Calculated properties

| Compound | Symmetry | Method | E_form [eV/atom] | experiment |
|---|---|---|---|---|
| K₂MgSnS₄ | No. 10 | r2SCAN | -1.21 | - |
| Ba₂ZrSe₄ | No. 138 | r²SCAN+rVV10 | -2.05 | - |
| Ca₂Pd₈B₂H | No. 65 | r²SCAN+rVV10 | -0.51 | - |
| K2AgNbO4 | Amm2 | r2SCAN | -2.05 | - |
| Th₃Al₂Si₃H | No. 189 | r2SCAN | -0.65 | - |
| BiAl(BO₃)₂ | No. 148 | HSE06 | -2.35 | - |
| YIn2Te | P4/mmm | r²SCAN+rVV10 | -0.73 | - |
| ordered CsI₂.₅Br₀.₅ | No. 8 | r²SCAN+rVV10 | -0.94 | - |
| AuSiP | No. 166 | HSE06 | -0.22 | - |
| α-lanthanum metaborate | - | r²SCAN+rVV10 | -3.02 | - |
| NaAgSe | No. 129 | HSE06 | -0.73 | - |
| Li₂AgSb | No. 216 | r²SCAN+rVV10 | -0.49 | - |
| SrPoO₃ | No. 62 | r²SCAN+rVV10 | -2.02 | - |
| CsCd₂As₂ | No. 139 | r2SCAN | -0.37 | - |
| Zr₂PCl₂ | No. 166 | optB86b-vdW | -1.73 | - |
| Ba₂GeC₃H₂ | No. 166 | r2SCAN | -0.39 | - |
| TaNb₄Sb₂Te₂ | No. 8 | r²SCAN+rVV10 | -0.41 | - |
| PbBrCl₃ | No. 11 | r²SCAN+rVV10 | -0.88 | - |
| TaSi₂P₄ | No. 160 | r2SCAN | -0.37 | - |
| CaB₂O₃F₂ | No. 5 | r2SCAN | -3.10 | - |
| Rb₂LiRhBr₆ | No. 164 | r²SCAN+rVV10 | -1.40 | - |
| In₂Pb₄Sn | No. 166 | LDA | 0.02 | - |
| ThOs₃Al₂ | No. 191 | r2SCAN | -0.34 | - |
| ThCr2Si2-type SrPd₂Sb₂ | No. 139 | r2SCAN | -0.82 | - |
| LiMgPt₂Sb₂ | No. 160 | r2SCAN | -0.72 | - |
| YCl3 | P63/mmc | HSE06+D3 | -2.50 | YCl3 (C2/m): formation enthalpy = -1000 kJ/mol, or -2.591 eV/atom (298 K, evaluated from experimental literature data) |
| LuBC | No. 63 | r²SCAN+rVV10 | -0.64 | - |
| Li2Be2SiAs | P4mm | r²SCAN+rVV10 | -0.29 | - |
| NaLaRuH₆ | No. 216 | r2SCAN | -0.60 | - |
| Mn₃As₂ | No. 137 | r²SCAN+rVV10 | -0.39 | - |
| Ba₂AcTaO₆ | No. 146 | HSE06 | -3.09 | - |
| BaAg₂Te₂ | No. 12 | r2SCAN | -0.91 | - |